DFT results

Ba2SrHf3O9 (space group Cmmm) / PW91 / calculated smallest direct gap 3.866 eV
NiPtHf₂Si₂ (space group #11), in the Ti₂PtNiSi₂ lattice / SCAN / density of states within about 0.4 eV of the Fermi level 0.280 states/eV per atom
Sn3Si7 (space group I-4m2), +1.5% uniaxial strain along [001] / optB88-vdW / density of states within about 0.2 eV of the Fermi level 0.128 states/eV per atom
Co₄Rh (space group #166) / PBE / density of states within about 0.2 eV of the Fermi level 1.214 states/eV per atom / spin polarisation near the Fermi level -47.14 % / largest spin moment on one atom 1.765 μB
Al₁₂CuAgPt₂ (space group #156), at 20 GPa / LDA / density of states within about 0.4 eV of the Fermi level 0.322 states/eV per atom
GaInSeTe (space group #160) / PBE+D4 / formation energy -0.4 eV/atom
PbZnTe2 (space group R-3m) / LDA / bulk modulus 63 GPa
chalcopyrite AgGaSe2 (space group I-42d) / HSE06 / calculated band gap 1.2 eV; vs measured: band gap 1.83 eV
Pt₂YGdSb₂ (space group #160) / PET-OMat-S (machine-learned potential) / bulk modulus 97 GPa
Hf₂SrBaO₆ (space group #123), -2% biaxial strain parallel to (001) / PBE / lattice constant a 4.082 Å / lattice constant c 8.415 Å / density 8.027 g/cm³ / mean distance to the nearest neighbour 2.223 Å / shortest distance from Ba to its first shell of neighbours 2.887 Å / longest distance from Ba to its first shell of neighbours 2.970 Å
Zn₄MgCaAs₄ (space group #10), -2.4% biaxial strain parallel to (001) / LDA+U / energy relative to the unstrained cell 10.65 meV/atom / mean in-plane stress, positive in tension -3.735 GPa
AlBAs2 (space group R3m), +1.2% uniaxial strain along [1-100] / HSE06@PBE / calculated band gap 1.1 eV
Zr₃HfC₂N₂ (space group #25), in the HfTi₃C₂N₂ lattice / PBEsol / density of states within about 0.2 eV of the Fermi level 0.174 states/eV per atom
Sn₂Cu₃Ag₃ (space group #6), +0.8% biaxial strain parallel to (001) / r2SCAN / lattice constant a 4.899 Å / lattice constant b 4.473 Å / lattice constant c 6.090 Å / density 9.357 g/cm³ / mean distance to the nearest neighbour 2.704 Å / shortest distance from Cu to its first shell of neighbours 2.595 Å
defect pyrochlore TaAgO₃ / PET-MAD-S 1.6+D3(BJ) (machine-learned potential) / bulk modulus 129 GPa
Mg₂SSe (space group #115) / SevenNet-0 (machine-learned potential) / elastic constant C44 26.14 GPa / Poisson's ratio (Hill average) 0.333 / longitudinal speed of sound in a polycrystal 5.289 km/s / transverse speed of sound in a polycrystal 2.648 km/s / elastic Debye temperature 302.3 K
WC-type VC, +1% biaxial strain parallel to (0001) / LDA / net magnetic moment 0.0 μB/atom
Al₄Ni₃Pt (space group #65), [001], [010] shear strain component = +4.5% / r2SCAN / density of states within about 0.2 eV of the Fermi level 0.357 states/eV per atom
MgO (space group Fm-3m) / revPBE (remark: doubtful: it includes the strain energy of another functional's geometry) / energy relative to the R-3m structure -58.67 meV/atom
PbSi3C6 (space group R3m) / r2SCAN (remark: doubtful: it includes the strain energy of another functional's geometry) / formation energy 1.0 eV/atom
α-Zn₃P₂, +3% biaxial strain parallel to (100) / PET-OMat-S (machine-learned potential) / energy relative to the unstrained cell 12.81 meV/atom / mean in-plane stress, positive in tension 3.533 GPa
Mn₅Co₉ (space group #156) / PET-OMat-S (machine-learned potential) / shear modulus (Hill average) 116.0 GPa / Young's modulus (Hill average) 225.1 GPa / elastic constant C11 237.0 GPa / elastic constant C12 7.29 GPa / elastic constant C13 -28.84 GPa / elastic constant C33 264.5 GPa
ScYN2 (space group P4/mmm) / SevenNet-l3i5 (machine-learned potential) (remark: without LO-TO splitting) / highest zone-center phonon frequency 506 cm-1
InMg₅ (space group #189) / PBE / volume 23 Å³/atom
BeHgCdTe₃ (space group #156), uniaxial ε_[11̄00] = +1.5%, ε⊥ = 0 / PBE / mean distance to the nearest neighbour 2.664 Å / shortest distance from Te to its first shell of neighbours 2.428 Å / longest distance from Te to its first shell of neighbours 2.848 Å
GeSn₅N₈ (space group #6), +1% biaxial strain parallel to (001) / PBE / longest distance from Ge to its first shell of neighbours 1.979 Å / strain normal to the (001) plane -0.828 %
BeBrCl (space group #46) / r2SCAN+D3(BJ) / lattice constant a 5.358 Å / lattice constant b 5.408 Å / lattice constant c 10.03 Å / density 2.841 g/cm³ / mean distance to the nearest neighbour 2.080 Å / shortest distance from Cl to its first shell of neighbours 2.025 Å
MgGeN2 (space group P-6m2) / PET-OMat-S (machine-learned potential) (remark: without LO-TO splitting) / highest zone-center phonon frequency 621 cm-1
L10 FeNi, +1.2% biaxial strain parallel to (001) / MEAM (force field) / volume 12 Å³/atom; vs measured: unstrained FeNi (P4/mmm): volume 11.49 Å³/atom (diffraction)
GaScN₂ (space group #166), -0.75% uniaxial deformation along [0001] / MACE-MPA-0 (machine-learned potential) / volume 10 Å³/atom
GaInSc₂O₆ (space group #8) / PBEsol / mean distance from the In site to its 4 nearest neighbours 2.016 Å
inverse perovskite PbBa₃O, -2.4% equibiaxial strain in (001), other strain components zero / PBEsol / calculated band gap 0.0 eV